First-principles data

We ran r2SCAN on YFe8In4 (I4/mmm, tetragonal) and found that its magnetization M is 1.6 Bohr magnetons per atom. When RhAu8 (I4/mmm, tetragonal) is calculated with r2SCAN, the bulk modulus B is 163 GPa. We ran r2SCAN+DMFT at 600 K with a fixed double counting on Fe5Ni3 (Cmmm, orthorhombic) and found that its magnetic-ion character at the poorer band edge in DMFT, set to 0 if gapless or if a wide band determines the gap is 0.00 %. We ran r2SCAN on the (01-15) face of ordered W0.875Mo0.125 (R-3m, rhombohedral) and found that its work function Φ is 4.3 eV. When Bi4Au3O12 (Im-3, cubic) (compare: mixture) is calculated with BEEF-vdW, the energy of formation ΔEf at the BEEF-vdW level is -0.681 eV per atom, the Bayesian error estimate for the energy of formation (BEEF-vdW) is 0.180 eV per atom, the ensemble spread of the energy of decomposition into competing phases is 18 meV per atom and the share of ensemble functionals that energetically favor it over the mixture of competing phases is 5 %. We ran r2SCAN on MnCo3 (Pmmn, orthorhombic) and found that its magnetization M is 2.2 Bohr magnetons per atom. As measured, Co0.75Mn0.25 (alloy, Fm-3m) has a saturation moment per atom of 0.5 μB (magnetisation). When NaCrF4 (P21/c, monoclinic) is calculated with PBEsol+DMFT at 600 K, paramagnetic, the largest DMFT instantaneous local moment m_inst along the spin quantisation axis is 3.02 μB, the maximum persistent local magnetic moment along one axis in the paramagnetic state (DMFT) is 2.94 μB and the paramagnetic bandgap Eg calculated with DMFT is 2.8 eV. When cryolite-type Na3InF6 is calculated with DD-r2SCANH with spin-orbit coupling, the calculated band gap is 11.6 eV. We ran r2SCAN+U on GaCrTeO6 (P42nm, tetragonal) and found that its atomic volume is 10 Å^3/atom. When Sr2NiRh (P21/m, monoclinic) is calculated with r2SCAN, the calculated density is 5.27 g/cm³, the decomposition energy (negative if stable) is 41 meV per atom, the cohesion energy is 3.57 eV per atom and the DOS at EF is 0.42 per eV per atom. When Sr2Sb2O7 weberite is calculated with r2SCAN, the bulk modulus B is 149 GPa. We ran r2SCAN on the (110) face of Ca5Ac2 (I4/mmm, tetragonal) and found that its work function Φ is 2.7 eV. We ran r2SCAN+rVV10 on Li2Mo3S4 (P1, triclinic) and found that its bulk modulus B is 78 GPa. We ran r2SCAN+rVV10 on the (210) face of SnI2Cl2 (C2/c, monoclinic) and found that its surface energy γ is 0.1 J m-2. When A-type Y2O3 is calculated with r2SCAN, the shear modulus is 52 GPa and the E-modulus is 140 GPa. When Y2O3 (Ia-3) is measured, the Young's modulus is 179.8 GPa (polycrystal, 99.7% dense, ultrasonic). When Y2O3 (cubic, Ia-3) is measured, the shear modulus is 66.3 GPa. When As2TeSe2 (Pmn21) is calculated with HSE06, the calculated band gap is 2.2 eV. As measured, As2TeSe2 (amorphous) has an optical gap of 1.01 eV (optical absorption edge). When Fe5Ni2 (C2/m) is calculated with r2SCAN, the shear modulus is 80 GPa and the E-modulus is 210 GPa. We ran r2SCAN on half-Heusler MgCuSb and found that its calculated band gap is 0.0 eV. When the (11-23) face of MnCo3Si4 (R3, rhombohedral) is calculated with r2SCAN, the surface energy γ is 1.9 J m-2. We ran r2SCAN on TmMn6Sn6 (P6/mmm) and found that its calculated density is 8.09 g/cm³, its decomposition energy (negative if stable) is 0 meV per atom and its DOS at EF is 0.51 per eV per atom. We ran r2SCAN+rVV10 on the (10-12) face of Sc2SnN (P63/mmc, hexagonal) and found that its work function Φ is 3.3 eV. When La3SbN2 (Pmmn, orthorhombic) is calculated with r2SCAN+rVV10, the calculated density is 6.47 g/cm³, the decomposition energy (negative if stable) is 18 meV per atom and the cohesion energy is 5.76 eV per atom. When Co6Sn2B (Fm-3m, cubic) is calculated with r2SCAN, the mean linear thermal expansion coefficient at 300 K within the full quasi-harmonic approximation (r2SCAN) is 18.2 ppm/K and the proportion of the positive part of the thermal expansion coefficient α at 300 K cancelled by phonons with Grüneisen parameter γ < 0, from the r2SCAN functional is 0.00 %. We ran r2SCAN+rVV10 on Ruddlesden-Popper SrLa2Al2O7 and found that its shear modulus is 100 GPa and its E-modulus is 252 GPa. When SrLa2Al2O7 (I4/mmm) is measured, the shear modulus is 100 GPa.